How well do first-principles methods describe C7H11N3O (P21/m)?

### Volume
| source | value | notes |
|---|---|---|
| expt. | 9.08 Å³/atom | 123 K, diffraction |
| r2SCAN+rVV10 | 8.6 Å³/atom | calculated |